DFT results

With GLLB-SC, we obtain for cubic TiRuAl<sub>2</sub> (F-43m) (+2.25% biaxial strain in the (111) plane, other dimensions held) a calculated min. direct gap of 0.840 eV.
With PBEsol, we obtain for tetragonal Cs<sub>2</sub>SCl<sub>2</sub>Br<sub>4</sub> (I4/mmm) a calculated min. direct gap of 1.805 eV.
Calculations on AgCd2AlTe4 (I-42m) with HSE06 yield a calculated min. direct gap of 1.788 eV, a Hill shear modulus of 16.02 GPa, a VRH Young's modulus of 42.65 GPa, a single-crystal elastic constant C11 of 55.79 GPa, a single-crystal elastic constant C12 of 34.55 GPa and a single-crystal elastic constant C13 of 35.55 GPa.
Calculations on triclinic YBrClI (P-1) (-0.5% uniaxial strain along [010]) with RS-DDH yield a calculated min. direct gap of 4.189 eV.
Calculations on triclinic C<sub>14</sub>H<sub>10</sub>N<sub>4</sub>O<sub>4</sub> (P-1) (-0.8% uniaxial strain along [100]) with r²SCAN yield a calculated min. direct gap of 2.841 eV.
Calculations on monoclinic SiGe<sub>7</sub> (Cm) with HSE06 yield a calculated min. direct gap of 0.541 eV.
Calculations on rhombohedral CaBi<sub>2</sub>TiO<sub>6</sub> (R3) (at 8 GPa) with LAK yield a calculated min. direct gap of 3.549 eV.
Calculations on monoclinic LuGaCl<sub>6</sub> (C2) with rev-vdW-DF2 yield a calculated min. direct gap of 3.335 eV.
With rev-vdW-DF2, we obtain for gamma-nitrogen (N) a calculated min. direct gap of 6.895 eV. When N2 (Pa-3) is measured, the optical gap is 8.5 eV (film, 6 K, VUV absorption).
Calculations on Na₂TlPSe₄ (I4̄2m) (with the lattice vectors of Na₂TlPS₄) with optPBE-vdW yield a calculated min. direct gap of 1.764 eV.
Calculations on tetragonal Sr<sub>2</sub>Ca<sub>2</sub>AsBiO (I4mm) (-3% biaxial strain in the (110) plane) with r²SCAN yield a calculated min. direct gap of 1.195 eV.
Calculations on tetragonal YBiO<sub>4</sub> (I4<sub>1</sub>/amd) with LDA yield a calculated min. direct gap of 0.943 eV.
Calculations on monoclinic Al<sub>3</sub>In<sub>2</sub>P<sub>2</sub>Sb<sub>3</sub> (Cm) (on the lattice of Al3In2As2Sb3) with HSE06 yield a calculated min. direct gap of 1.227 eV.
With PBEsol+D3(BJ), we obtain for P₂TeSeS (C2/m, no. 12) (remark: doubtful: it relaxed to a cell whose proportions differ from the given one's by over 8%) a calculated min. direct gap of 0.248 eV.
With PBEsol0, we obtain for monoclinic C<sub>3</sub>H<sub>6</sub>CrN<sub>2</sub>O<sub>6</sub> (P2<sub>1</sub>/m) (-0.75% biaxial strain in the (001) plane) a calculated min. direct gap of 3.634 eV.
With HSE06, we obtain for AuGa2PSe2 (I-4m2) (on the lattice of AgGa2PSe2) a calculated min. direct gap of 0.605 eV and a median optical transition energy E<sub>med</sub> of 4.752 eV.
Calculations on trigonal CaH<sub>2</sub>Te<sub>2</sub> (P-3m1) with HSE06 yield a calculated min. direct gap of 3.229 eV.
Calculations on rhombohedral ZnIn<sub>2</sub>GeO<sub>6</sub> (R3) with sX-LDA yield a calculated min. direct gap of 3.681 eV.
Calculations on tetragonal La<sub>2</sub>MoO<sub>6</sub> (I-42m) (at 6 GPa) with r²SCAN yield a calculated min. direct gap of 3.972 eV. Experiment gives La2MoO6 (I-42m) at ambient pressure a band gap of 3.65 eV (powder, absorption edge from reflection spectrum).
With vdW-DF-cx, we obtain for rhombohedral Mg<sub>3</sub>CdZn<sub>3</sub>O<sub>7</sub> (R3m) (-2.4% biaxial strain in the (0001) plane) a calculated min. direct gap of 0.603 eV.
Calculations on trigonal Ga<sub>7</sub>AlSe<sub>5</sub>S<sub>3</sub> (P3m1) with PBE0 yield a calculated min. direct gap of 2.910 eV.
With HSE06, we obtain for NbSbO5 (P4/nmm) a calculated min. direct gap of 4.133 eV.
Calculations on Cd2Be3Se5 (I-4m2) with HSE12s yield a calculated min. direct gap of 2.823 eV.
With HSE06+D3, we obtain for rhombohedral CB<sub>4</sub>Cl<sub>6</sub>O (R3m) (at 0.5 GPa) a calculated min. direct gap of 5.452 eV.
With DSH, we obtain for rhombohedral Rb<sub>2</sub>GeSe<sub>2</sub>O<sub>8</sub> (R-3m) a calculated min. direct gap of 6.574 eV.
With HSE06+D3(BJ), we obtain for trigonal Hf<sub>3</sub>TiS<sub>4</sub>Se<sub>4</sub> (P-3m1) (+0.5% biaxial strain in the (0001) plane) a calculated min. direct gap of 0.832 eV.
Calculations on tetragonal Y<sub>2</sub>S<sub>2</sub>Te (I4/mmm) with LDA yield a calculated min. direct gap of 0.902 eV.
Calculations on rhombohedral Ga<sub>4</sub>BP<sub>5</sub> (R3m) (at 9 GPa) with RS-DDH yield a calculated min. direct gap of 1.468 eV.
Calculations on monoclinic YAl<sub>2</sub>BN<sub>4</sub> (P2/m) with HSE06 yield a calculated min. direct gap of 2.090 eV.
Calculations on trigonal bismuth sulfide (Bi<sub>2</sub>S<sub>3</sub>) (P31c) (+0.8% biaxial strain in the (0001) plane) with HSE06 yield a calculated min. direct gap of 1.916 eV, a harmonic mean of the directional hole effective masses of 1.359 m₀, a strain energy of 0.405 meV per atom and a mean biaxial stress (tension positive) of 0.365 GPa. In the lab, Bi2S3 (Pnma) shows a smallest direct gap of 1.7 eV (electrodeposited film).
With PBEsol, we obtain for monoclinic LiIn<sub>2</sub>Se<sub>3</sub>I (Cm) a calculated min. direct gap of 1.214 eV.
Calculations on C8H6Se2 (P21/c) with r²SCAN+rVV10 yield a calculated min. direct gap of 2.570 eV.